Simulation summary

Ag$_{2}$MgNd$_{2}$ (P4/mbm)
functional: r2SCAN meta-GGA
mean atomic volume: 26.2 Å³ per atom

KLaO$_{2}$ (R-3m)
functional: r2SCAN meta-GGA
mean atomic volume: 18.6 Å³ per atom
experiment: volume = 18.49 Å³/atom (diffraction)

ZnBeAlPN4 (Pc)
functional: r2SCAN meta-GGA
mean atomic volume: 9.4 Å³ per atom

Cr$_{2}$NbO$_{6}$ (P4$_{2}$/mnm)
functional: r2SCAN meta-GGA
mean atomic volume: 10.3 Å³ per atom

RbReO4 (Pnma)
functional: r2SCAN+rVV10
mean atomic volume: 18.0 Å³ per atom

Co$_{2}$O$_{6}$Te (P321)
functional: r2SCAN+U
mean atomic volume: 10.5 Å³ per atom

Ba$_{3}$CsLi$_{3}$Pt$_{3}$ (P4/nmm)
functional: r2SCAN+rVV10
mean atomic volume: 30.5 Å³ per atom

NaCu3Ti4O12 (Im-3)
functional: r2SCAN meta-GGA
mean atomic volume: 9.9 Å³ per atom